Simulation summary

| Formula | Symmetry | Case | Theory | Remark | Formation energy per atom [eV per atom] | lab value |
|---|---|---|---|---|---|---|
| Hf3Sn2S3Se7 | P3m1 | - | r2SCAN+rVV10 | - | -1.20 | - |
| LuGeTeO6 | P312 | - | SOGGA11 | - | -1.53 | - |
| In7NSb6 | R3m | - | optB88-vdW | doubtful: it includes the strain energy of another functional's geometry | 0.05 | - |
| Ta3VC4 | Pm-3m | - | RPA@r2SCAN | - | -0.65 | - |
| Au2ZnO4 | I41/a | - | SCAN | doubtful: it includes the strain energy of another functional's geometry | -0.66 | - |
| Ta4Co3Ir3Al6 | Fmm2 | Fmm2 order with 50% unlike pairs | PET-OMat-S (machine-learned potential) | - | -0.36 | - |
| La2Pt8NiPd | P6/mmm | - | r2SCAN+rVV10 | - | -0.77 | - |
| β-SrSi2 | - | - | PBEsol | - | -0.43 | formation enthalpy = -120.9 kJ/mol (298 K, Knudsen effusion mass spectrometry and weight loss) |
| Rb3K2AuSb2 | R-3m | - | LDA | doubtful: it includes the strain energy of another functional's geometry | -0.53 | - |
| C10H15N3O8 | P1 | - | SevenNet-0+D3(BJ) (machine-learned potential) | - | -0.63 | - |
| Zr3Ga4 | Immm | - | SG4 | - | -0.66 | - |
| Au8Ge | I4/mmm | - | vdW-DF3-opt1 | - | 0.04 | - |
| Mg2Zn3Se4Te | Imm2 | - | r2SCAN | - | -1.00 | - |
| IrSi | P21/c | - | PBEsol | - | -0.70 | IrSi (Pnma): formation enthalpy = -134 kJ/mol (298 K) |
| Hf2Sn2S7Se | P3m1 | - | rVV10 | - | -1.06 | - |
| ordered Si0.5Ge0.5O2 | I-4 | - | RPA@r2SCAN | - | -2.42 | - |
| cubic perovskite KOsO3 | - | - | rev-vdW-DF2 | - | -1.40 | - |
| MgCd3S3Te | P3m1 | - | LDA | doubtful: it includes the strain energy of another functional's geometry | -0.75 | - |
| NbAu7 | Fm-3m | - | LDA | doubtful: it includes the strain energy of another functional's geometry | 0.15 | - |
| ordered Mo0.75W0.25O3 | Cm | - | LDA | doubtful: it includes the strain energy of another functional's geometry | -2.30 | - |
| Li2TeF6 | P-31c | - | SevenNet-0 (machine-learned potential) | - | -2.42 | - |
| TiTa2RhAl8 | Pmm2 | - | r2SCAN | - | -0.42 | - |
| InSiGe2C3N | Pm | - | LDA | doubtful: it includes the strain energy of another functional's geometry | 0.14 | - |
| In2Ga2AsSb3 | P4mm | - | PBEsol | - | 0.06 | - |
| SnPb5S6 | P2/m | - | r2SCAN | - | -0.63 | - |
| PbGe2Te3 | P21/m | - | PBEsol | - | -0.09 | - |
| Ru3Pd3Al5Sn | Cmm2 | - | AM05 | doubtful: it includes the strain energy of another functional's geometry | -0.72 | - |
| Hf2MnRh | P4/mmm | - | HSE06 | doubtful: it includes the strain energy of another functional's geometry | -0.40 | - |
| In2AlSe4 | P-42c | - | MS-PBEl | - | -0.54 | - |
| LuAl2CNO | R-3m | - | MS2 | doubtful: it includes the strain energy of another functional's geometry | -1.68 | - |
| Ni2Cu3Pt3Al2 | Pm | - | PBEsol | - | -0.22 | - |
| Ag2InGaS4 | I-42m | - | WC | doubtful: it includes the strain energy of another functional's geometry | -0.45 | - |